Au2Bi (space group Fd-3m) was studied in r2SCAN, where its shear modulus μ equals 23 GPa and its modulus of elasticity equals 66 GPa.
Within r2SCAN, MnFe4Ga (space group P-3m1) is found to have a shear modulus μ of 70 GPa and a modulus of elasticity of 176 GPa.
Within r2SCAN, τ-Ta2Co21B6 is found to have a shear modulus μ of 111 GPa and a modulus of elasticity of 288 GPa.
CuV6O15 (space group P1) was studied in r2SCAN+U, where its shear modulus μ equals 45 GPa and its modulus of elasticity equals 115 GPa.
AgHg2AlS4 (space group I-42m) was studied in r2SCAN, where its shear modulus μ equals 17 GPa and its modulus of elasticity equals 47 GPa.
Within r2SCAN, Rh3Sn (space group P6_3/mmc) is found to have a shear modulus μ of 82 GPa and a modulus of elasticity of 218 GPa.
Within r2SCAN, MnNi3Ge2 (space group P6_3/mmc) is found to have a shear modulus μ of 57 GPa and a modulus of elasticity of 152 GPa.
ZrFe6Ge6 (space group P6/mmm) was studied in r2SCAN, where its shear modulus μ equals 89 GPa and its modulus of elasticity equals 222 GPa.
Within r2SCAN, Sc2SnSb (space group R-3m) is found to have a shear modulus μ of 20 GPa and a modulus of elasticity of 55 GPa.
Within r2SCAN, ThNi2In2 (space group P2_1/m) is found to have a shear modulus μ of 29.7 GPa and a modulus of elasticity of 81.4 GPa.
ZrFeSi (space group Pnma) was studied in r2SCAN, where its shear modulus μ equals 97 GPa and its modulus of elasticity equals 240 GPa.
K2Cd3SnAs4 (space group Cm) was studied in r2SCAN+rVV10, where its shear modulus μ equals 20.9 GPa and its modulus of elasticity equals 52 GPa.
Experiment gives Mo2C (Pbcn) a shear modulus of 139 GPa (ultrasonic pulse-echo). Experiment gives Mo2C (hexagonal, P63/mmc) a Young's modulus of 530 GPa. Within r2SCAN, Mo2C (space group P-31m) is found to have a shear modulus μ of 155 GPa and a modulus of elasticity of 399 GPa.
Ba3CrO6 (space group R-3) was studied in r2SCAN, where its shear modulus μ equals 19 GPa and its modulus of elasticity equals 52 GPa.
CaMnTi8(PO4)12 (space group R-3) was studied in r2SCAN+U, where its shear modulus μ equals 55 GPa and its modulus of elasticity equals 136 GPa.
Within r2SCAN+U, Li2Fe5Si5O16 (space group P1) is found to have a shear modulus μ of 23 GPa and a modulus of elasticity of 62 GPa.
IrO3 (space group R-3c) was studied in r2SCAN, where its shear modulus μ equals 103 GPa and its modulus of elasticity equals 244 GPa.
Within r2SCAN, Rh2CrSn (space group I4/mmm) is found to have a shear modulus μ of 93 GPa and a modulus of elasticity of 240 GPa.
Within r2SCAN+rVV10, Y2SiS (space group R-3m) is found to have a shear modulus μ of 47 GPa and a modulus of elasticity of 116 GPa.
MgAl2Se2S2 (space group R-3m) was studied in r2SCAN, where its shear modulus μ equals 17 GPa and its modulus of elasticity equals 41 GPa.
Within r2SCAN+rVV10, Sc4AsTe3 (space group I4/mmm) is found to have a shear modulus μ of 40 GPa and a modulus of elasticity of 101 GPa.
Within r2SCAN, layered hexagonal MgMoN2 is found to have a shear modulus μ of 202 GPa and a modulus of elasticity of 483 GPa.
Cu3Ti3S8 (space group R-3m) was studied in r2SCAN, where its shear modulus μ equals 28 GPa and its modulus of elasticity equals 77 GPa.
Within r2SCAN, CrTa2S6 (space group C2/m) is found to have a shear modulus μ of 19 GPa and a modulus of elasticity of 47 GPa.
Zr3S (space group P42/n) was studied in r2SCAN, where its shear modulus μ equals 61 GPa and its modulus of elasticity equals 157 GPa.
NaCuS2 (space group Cccm) was studied in r2SCAN, where its shear modulus μ equals 25 GPa and its modulus of elasticity equals 63 GPa.
ZnRh2O4 spinel was studied in r2SCAN+rVV10, where its shear modulus μ equals 61 GPa and its modulus of elasticity equals 167 GPa.
Within r2SCAN, LiCu2O2 (space group Pnma) is found to have a shear modulus μ of 48 GPa and a modulus of elasticity of 124 GPa.
Co3ZnB2 (space group C2/m) was studied in r2SCAN, where its shear modulus μ equals 107.4 GPa and its modulus of elasticity equals 276 GPa.
layered Li2MnO3 (space group C2/m) was studied in r2SCAN+U, where its shear modulus μ equals 91 GPa and its modulus of elasticity equals 221 GPa.
Cd3Te2S (space group Imm2) was studied in r2SCAN+rVV10, where its shear modulus μ equals 14 GPa and its modulus of elasticity equals 39 GPa.
GeAs2S6 (space group R3) was studied in r2SCAN+rVV10, where its shear modulus μ equals 16 GPa and its modulus of elasticity equals 40 GPa.